| compound | symmetry | theory | formation energy [eV atom⁻¹] | expt. |
|---|---|---|---|---|
| orthorhombic InNa3Rb2O4 | Pnnm | r2SCAN+rVV10 | -1.57 | - |
| hexagonal Ni2La | P6/mmm | r²SCAN | -0.26 | Ni2La (phase not stated): formation enthalpy = -59.9 kJ/mol, or -0.207 eV/atom |
| orthorhombic Pd4Rh2Co3 | Cmcm | r²SCAN | 0.04 | - |
| orthorhombic Ta5BiAg5LiCs12Te20Se4 | F222 | r2SCAN+rVV10 | -0.82 | - |
| orthorhombic Mg2Si (magnesium silicide) | Pnma | r²SCAN | -0.12 | Mg2Si (Fm-3m): formation enthalpy = -67 kJ/mol, or -0.23 eV/atom |
| hexagonal Ti2TaC2Bi | P63/mmc | r²SCAN | -0.68 | - |
| NaBaBiWO6 | P21/m | r²SCAN | -2.27 | - |
| VO(SeO3)F | P21 | r2SCAN+rVV10 | -1.81 | - |
| L21 InAg2Nd | - | r²SCAN | -0.42 | - |
| monoclinic SnIn16Se8S15 | Cm | HSEsol | -0.57 | - |
| tetragonal CaRbAs | P4/nmm | HSE06+D3 | -1.00 | - |
| LiSc2C | P3m1 | r²SCAN | -0.32 | - |
| orthorhombic Nb6BaO7 | Cmmm | r²SCAN | -2.38 | - |
| tetragonal PaThN2 | P4/mmm | r²SCAN | -1.72 | - |
| tetragonal ordered Sr2Ge0.5Si0.5 | P4/mmm | r²SCAN | -0.55 | - |
| rhombohedral Hf9C8O2 | R-3m | PBEsol | -1.34 | - |
| Cs3LuH6 | C2/m | HSE06 | -0.32 | - |
| Fe4Ni5Pt3 | Cmm2 | r²SCAN | -0.19 | - |
| hexagonal NbTiN2 | P63/mmc | r²SCAN | -1.60 | - |
| trigonal Bi6Au5ReSb6 | P-3 | r²SCAN | 0.09 | - |
| ZnGaAlTeSe3 | P1 | r2SCAN+rVV10 | -0.76 | - |
| Ca6Ni8Cu8Si7H | Fm-3m | r²SCAN | -0.40 | - |
| hexagonal ordered Hg0.5Cd0.5 | P63/mmc | r2SCAN+rVV10 | 0.01 | CdHg (β): formation enthalpy = -8.7 kJ/mol (298 K, from liquid Hg) |
| trigonal Hg3Ti5B4CN | P3m1 | PBEsol | -0.94 | - |